Computed values

fluorite-type CoSi2 (space group Fm-3m); DFT (r2SCAN) (remark: without LO-TO splitting); top optical phonon 348 cm-1
Hf2Sn (space group Cmmm); PET-OMat-S (machine-learned potential) (remark: without LO-TO splitting); top optical phonon 168 cm-1
trigonal HfO6Sn2 (space group P-31m), uniaxial [0001] strain of -1.2%; LC-ωPBE (remark: without LO-TO splitting); top optical phonon 763 cm-1
rhombohedral CdSeTe4Zn4 (space group R3m), under biaxial strain of +2.4% in the (10-10) plane, other dimensions fixed; hybrid DFT (HSE06) (remark: without LO-TO splitting); top optical phonon 206 cm-1
orthorhombic PtTa5 (space group Cmmm); DFT (PBEsol) (remark: without LO-TO splitting); top optical phonon 188 cm-1
trigonal CdHgSe4Zn2 (space group P3m1), at 4 GPa; DFT (r2SCAN) (remark: without LO-TO splitting); top optical phonon 246 cm-1
hexagonal La2O3 (space group P-3m1), uniaxial [1-100] strain of -1.5%; DFT (r2SCAN) (remark: without LO-TO splitting); top optical phonon 443 cm-1; vs experimental value: unstrained La2O3 (P-3m1): highest zone-centre phonon 408 cm⁻¹ (single crystal, Raman spectroscopy)
rhombohedral BaK2Mo2O8 (space group R-3m), uniaxial [1-100] strain of -2%; DFT (PBEsol) (remark: without LO-TO splitting); top optical phonon 907 cm-1
rhombohedral Pb4SnTe5 (space group R-3m); DFT (PBEsol) (remark: without LO-TO splitting); top optical phonon 127 cm-1
NaMgAsO4 (space group I-4), at 10 GPa; DFT (PBEsol) (remark: without LO-TO splitting); top optical phonon 855 cm-1
ScPtLi2 (space group P4/mmm), at 10 GPa; DFT (PBEsol) (remark: without LO-TO splitting); top optical phonon 482 cm-1
Ba2ZnAl (space group P4/mmm); PET-OMat-S (machine-learned potential) (remark: without LO-TO splitting); top optical phonon 155 cm-1
orthorhombic Cr5Pb (space group Cmmm), in the V5Pb lattice; DFT (r2SCAN) (remark: doubtful; without LO-TO splitting); top optical phonon 287 cm-1
Mg2AgInS4 (space group I-42m); r2SCAN+D4 (remark: without LO-TO splitting); top optical phonon 351 cm-1
monoclinic AlBiSe (space group P21/m), uniaxial [010] strain of -2.4%; rVV10 (remark: without LO-TO splitting); top optical phonon 370 cm-1
tetragonal NbRh6V (space group P4/mmm); DFT (PBEsol) (remark: without LO-TO splitting); top optical phonon 260 cm-1
monoclinic BeCdHgS4Zn (space group Pm); DFT (r2SCAN) (remark: without LO-TO splitting); top optical phonon 501 cm-1
Sn4SSeTe2 (space group R3m), +2.4% biaxial strain in the (11-20) plane; DFT (PBEsol) (remark: doubtful: the cells may differ in a second way, such as a distortion that only some of them made, so their differences needn't come from the stated change; without LO-TO splitting); top optical phonon 190 cm-1
famatinite Cu3S4Sb, (100)-plane biaxial strain: +2.4%; DFT (PBEsol) (remark: without LO-TO splitting); top optical phonon 298 cm-1; vs experimental value: Cu3S4Sb (I-42m): highest zone-centre phonon 340 cm⁻¹ (nanostructure, micro-Raman)
BaPt2Au4 (space group I4/mmm); DFT (PBEsol) (remark: without LO-TO splitting); top optical phonon 168 cm-1
tetragonal Al2As3In (space group I-4m2), in the InAl2P3 lattice; DFT (r2SCAN) (remark: without LO-TO splitting); top optical phonon 417 cm-1
tetragonal Al3Pt4W (space group P4/mmm); PET-OMat-S (machine-learned potential) (remark: without LO-TO splitting); top optical phonon 325 cm-1
Zr2Ni2Sn (space group Cmmm), -0.75% biaxial strain in the (010) plane; SevenNet-l3i5 (machine-learned potential) (remark: without LO-TO splitting); top optical phonon 224 cm-1
tetragonal Cd2Hg2MgSe5 (space group I-4m2), uniaxial [110] strain of -2.4%; hybrid DFT (HSE06) (remark: without LO-TO splitting); top optical phonon 299 cm-1